Computed values

Al4Co2CuPt [P1] (uniaxial strain ε = +1.6% along [001]) was studied in PET-OMAD-S (machine-learned potential), where its volume equals 13 Å3/atom.
Within GGA-PBEsol, PdSeS [P21/c] (-0.8% biaxial strain in the (010) plane) (remark: doubtful: the gap is so narrow that the bands may be crossed or inverted) is found to have a calculated minimum direct energy gap of 0.617 eV. Measurements on unstrained PdSeS (alloy, Pbca) find a band gap of 0.65 eV.
AuLiSb [F-43m] (uniaxial strain ε = -1.5% along [110]) was studied in GGA-PBE, where its volume equals 22 Å3/atom.
Within r²SCAN, ordered SnS0.5Te0.5 [Cm] (uniaxial strain ε = -3% along [100]) is found to have an E(ε) − E(0) of 2.050 meV atom⁻¹ and a uniaxial stress (tension positive) of -0.752 GPa.
Within HSE06@PBE, Li2HfWO6 [R3] (+3.6% uniaxial strain along [0001]) is found to have a calculated minimum direct energy gap of 4.817 eV.
Within GFN1-xTB (tight binding), a two-dimensional structure of ordered MoS0.5Se1.5 is found to have an electron effective mass of 0.58 mₑ.
SiS2-type beryllium bromide (uniaxial strain ε = +1.5% along [001]) was studied in PBE+D3(BJ), where its lattice parameter a equals 5.506 angstrom, its b equals 10.36 angstrom, its unit-cell parameter c equals 5.581 angstrom, its crystallographic density Dx equals 3.523 g cm⁻³, its average nearest-neighbor distance equals 2.193 angstrom and its shortest Br nearest-neighbour distance equals 2.193 angstrom. Experiment gives BeBr2 (Ibam) a = 5.569, b = 10.405, c = 5.543 Å (diffraction, on the paper's own axes). Experiment gives unstrained BeBr2 (Ibam) a density of 3460 kg/m³, or 3.46 g/cm³ (293 K).
Mo3S6Se2W [Pm] was studied in PBE+D3(BJ), where its enthalpy of formation equals -0.9 eV atom⁻¹.
alpha-quartz SiO2 [P3221] was studied in PBE+D4, where its calculated electronic band gap equals 5.8 eV. In experiments on it, the band gap is 9.0 eV (quartz, approximate).
Co6TaTi [P-6m2] was studied in r²SCAN, where its electronic DOS in a window of about ±0.2 eV centered on the Fermi energy equals 0.841 states/eV per atom.
CdNiO2 [Pmmm] was studied in PET-OMat-S (machine-learned potential), where its volume equals 12 Å3/atom.
A sheet of ZrSnS2Se2 (-2% uniaxial strain along a shortest lattice vector) was studied in GGA-PBEsol (remark: doubtful), where its work function φ equals 5.9 eV.
Within rev-vdW-DF2, GeO3Zr [I4/m] (at 1 GPa) is found to have a volume of 15 Å3/atom.
GeTe4Zr [Cmc21] (uniaxial strain ε = -3.6% along [001]) was studied in LDA, where its calculated minimum direct energy gap equals 0.425 eV.
Within GFN1-xTB (tight binding), Ge7Si5 [P3m1] ((10-10) in-plane biaxial strain of -3%) is found to have an E(ε) − E(0) of 19.24 meV atom⁻¹ and a direction-averaged in-plane stress σip (positive for tension) of -4.302 GPa.
Within GGA-PBEsol, Cd3CoO4 [Pm] (remark: doubtful) is found to have an electronic DOS in a window of about ±0.4 eV centered on the Fermi energy of 0.329 states/eV per atom.
Al6Cu2Rh [I4/mmm] (at 3 GPa) was studied in MS2, where its electronic DOS in a window of about ±0.2 eV centered on the Fermi energy equals 0.335 states/eV per atom.
4H-silicon carbide ((0001) in-plane biaxial strain of -1.6%) was studied in GGA-PBE, where its total (electronic + ionic) dielectric constant equals 10. When unstrained SiC (4H, P63mc) is measured, the static permittivity is 10.
MoTaW6 [R-3m] (applied [0001]–[1-100] shear of +4.5%) was studied in EAM (force field), where its E(ε) − E(0) equals 14.09 meV atom⁻¹ and its shear stress component equals 6.230 GPa.
Within PET-OMat-S (machine-learned potential), Ga4La2NiPd [Amm2] is found to have a K0 of 80 GPa.
Within WC, BP [P63/mmc] is found to have a calculated electronic band gap of 0.0 eV. When BP (F-43m) is measured, the band gap is 2.0 eV (300 K).
fluorite-type cobalt disilicide [Fm-3m] was studied in SCAN, where its electronic DOS in a window of about ±0.2 eV centered on the Fermi energy equals 0.317 states/eV per atom and its avg. Fermi velocity vF equals 8.052 10⁵ m/s.
Within GGA-PBEsol, O2SnSr [P21/m] is found to have a volume of 20 Å3/atom.
Within r²SCAN, YPtBi [F-43m] is found to have a GH of 45.78 GPa, a Hill-averaged Young's modulus of 118.6 GPa, a C11 of 157.4 GPa, a C12 of 66.29 GPa, a C44 of 45.92 GPa and a polycrystalline Poisson's ratio ν (Hill average) of 0.295.
Within GGA-PBE, TaAs [I41md] (+0.5% biaxial strain in the (001) plane) is found to have an E(ε) − E(0) of 0.839 meV atom⁻¹ and a direction-averaged in-plane stress σip (positive for tension) of 1.499 GPa.
Within GGA-PBEsol, BaZnC2O6 [R-3m] is found to have a volume of 12 Å3/atom.
Within GGA-PBE, CNb2Si [P4/mmm] is found to have a volume of 14 Å3/atom.
Al4P3As [Cm] (+1.2% biaxial strain in the (001) plane) was studied in PBE0@PBE, where its calculated electronic band gap equals 2.7 eV.
Within r2SCAN+rVV10, BiGa3GeTe7 [P3m1] ((0001) in-plane biaxial strain of -0.75%) (remark: doubtful: the average over energy may be far from the value at the Fermi level itself, and can even change the other way) is found to have an electronic DOS in a window of about ±0.4 eV centered on the Fermi energy of 0.288 states/eV per atom.
Within GGA-PBE, Au2Zn [Fd-3m] (lattice fixed to that of Au2Pb) is found to have an electronic DOS in a window of about ±0.2 eV centered on the Fermi energy of 0.300 states/eV per atom.
Within GGA-PBE, AuCl6Cs2Na [I4/mmm] ((110) in-plane biaxial strain of -1.2%) is found to have a volume of 32 Å3/atom.
Within PET-OMat-S (machine-learned potential), Ge2Ni5Ru3Si2 [P3m1] is found to have a lowest zone-center optical phonon frequency (negative if imaginary) of 65.32 1/cm.